DFT results

According to vdW-DF-cx, AlCl3 (C2/m) has a calculated band-gap energy of 4.9 eV. When bulk In0.5Ga0.5Sb (alloy, F-43m) is measured, the band gap is 0.34 eV. At the PBE+D3(BJ) level, a (11-20)-oriented CuPt-ordered In0.5Ga0.5Sb surface (R3m) (11.4 Å film) shows a calculated band-gap energy of 0.5 eV. According to DFT-PBEsol, VTaCdO6 (Cm) has a calculated band-gap energy of 2.0 eV. According to DFT (LDA), PdBiSb (P-1) has a calculated band-gap energy of 0.0 eV. According to HSE06@PBE, a (11-20)-oriented ordered CdS0.5Se0.5 surface (P3m1) (6.4 Å film) has a calculated band-gap energy of 2.6 eV. According to DFT-PBEsol, a slab cut parallel to the (100) plane of ordered Ga0.5Al0.5N (about 10 Å thick ({11-20} on the underlying hexagonal axes), with In for the outermost Al) has a calculated band-gap energy of 1.5 eV. According to DFT-PBEsol, a (001)-oriented GaCo2As surface (P21) (14.2 Å film) has a calculated band-gap energy of 0.0 eV. At the HSE06@PBE level, the (010) surface of CdAs (Pbca) (11.7 Å film) shows a calculated band-gap energy of 1.0 eV. According to WC, a nanosheet of ReSSe has a calculated band-gap energy of 0.0 eV. Experiment gives bulk Ge2SSe (alloy, Pnma) a band gap of 1.38 eV (polarised absorption and photoreflectance). At the DFT (LDA) level, a sheet of Ge2SSe (Pmc21) (4 layers) shows a calculated band-gap energy of 0.8 eV. At the DFT-PBE level, the (001) surface of MoFeP (Pnma) (13.3 Å film) (remark: doubtful) shows a calculated band-gap energy of 0.0 eV. According to DFT (LDA), a (11-20)-oriented ordered Cd0.5Hg0.5S0.5Te0.5 surface (R3m) (6.6 Å film) has a calculated band-gap energy of 1.2 eV.